{"compound": "ErIrGe2", "space_group": "#71", "method": "r2SCAN meta-GGA", "volume [Å³/atom]": 18.6, "expt.": "volume = 18.43 Å³/atom (diffraction)"}
{"compound": "Zr2Si", "space_group": "I4/mcm", "method": "r2SCAN meta-GGA", "volume [Å³/atom]": 19.4, "expt.": "volume = 19.29 Å³/atom (diffraction)"}
{"compound": "Ni5Os2", "space_group": "#15", "method": "r2SCAN meta-GGA", "volume [Å³/atom]": 11.5}
{"compound": "ZrSn2Se4", "space_group": "#55", "method": "r²SCAN+rVV10", "volume [Å³/atom]": 28.5}
{"compound": "HgTeO4", "space_group": "#13", "method": "HSEsol", "volume [Å³/atom]": 14.0}
{"compound": "Zr2Co3Ga", "space_group": "P63/mmc", "method": "r2SCAN meta-GGA", "volume [Å³/atom]": 14.7}
{"compound": "rhombohedral bismuth selenide", "space_group": "#166", "method": "r²SCAN+rVV10", "volume [Å³/atom]": 29.1, "expt.": "volume = 28.38 Å³/atom (diffraction)"}
{"compound": "V10Ga6C", "space_group": "P-31m", "method": "r2SCAN meta-GGA", "volume [Å³/atom]": 13.3}
{"compound": "ScMgSn", "space_group": "#139", "method": "r2SCAN meta-GGA", "volume [Å³/atom]": 22.9}
{"compound": "La2InGa2", "space_group": "#65", "method": "r2SCAN meta-GGA", "volume [Å³/atom]": 26.5}
{"compound": "Na3MgHP2O8", "space_group": "#2", "method": "r²SCAN+rVV10", "volume [Å³/atom]": 10.7, "expt.": "volume = 10.91 Å³/atom (293 K, diffraction)"}
{"compound": "Pb2In3Cl7", "space_group": "#36", "method": "r2SCAN meta-GGA", "volume [Å³/atom]": 32.6}
{"compound": "Na5YO4", "space_group": "#71", "method": "HSE06 hybrid DFT", "volume [Å³/atom]": 14.3}
{"compound": "ordered Mg0.8Cd0.2Se", "space_group": "#160", "method": "r²SCAN+rVV10", "volume [Å³/atom]": 26.5}
{"compound": "BaCaTi2O6", "space_group": "#123", "method": "HSE06 hybrid DFT", "volume [Å³/atom]": 12.0}
{"compound": "Ag2CdSiSe4", "space_group": "#82", "method": "r²SCAN+rVV10", "volume [Å³/atom]": 25.3}
{"compound": "Dy5Hg2Bi", "space_group": "#140", "method": "r2SCAN meta-GGA", "volume [Å³/atom]": 27.8}
{"compound": "MgAg4In", "space_group": "C2/m", "method": "r2SCAN meta-GGA", "volume [Å³/atom]": 18.2}
{"compound": "ordered Ga0.75Al0.25N", "space_group": "#156", "method": "r2SCAN meta-GGA", "volume [Å³/atom]": 11.1}
{"compound": "Ga4BiSb3", "space_group": "P-43m", "method": "DFT (PBEsol)", "volume [Å³/atom]": 29.3}
{"compound": "V3Re", "space_group": "#225", "method": "r2SCAN meta-GGA", "volume [Å³/atom]": 13.5}
{"compound": "LaPdCd", "space_group": "#189", "method": "r2SCAN meta-GGA", "volume [Å³/atom]": 23.9}
{"compound": "Mg2HgTe3", "space_group": "Cc", "method": "r2SCAN meta-GGA", "volume [Å³/atom]": 34.2}
{"compound": "Ag4TeSe2", "space_group": "C2/m", "method": "r2SCAN meta-GGA", "volume [Å³/atom]": 24.7}
{"compound": "Hg3WO6", "space_group": "#2", "method": "r²SCAN+rVV10", "volume [Å³/atom]": 14.7}
{"compound": "Cu2MgSnTe4", "space_group": "I-42m", "method": "r²SCAN+rVV10", "volume [Å³/atom]": 29.6}
{"compound": "Mn3Co2RuAs3", "space_group": "#38", "method": "r2SCAN meta-GGA", "volume [Å³/atom]": 13.7}
{"compound": "Cu2PS4", "space_group": "#82", "method": "r2SCAN meta-GGA", "volume [Å³/atom]": 18.5}
{"compound": "Y2Fe2Si2B", "space_group": "C2/m", "method": "r2SCAN meta-GGA", "volume [Å³/atom]": 16.0}
{"compound": "ScHf2Sn", "space_group": "#63", "method": "r2SCAN meta-GGA", "volume [Å³/atom]": 23.4}
{"compound": "MgMnTe2", "space_group": "#166", "method": "r2SCAN meta-GGA", "volume [Å³/atom]": 25.7}
{"compound": "Co5Os3", "space_group": "#65", "method": "r2SCAN meta-GGA", "volume [Å³/atom]": 12.0}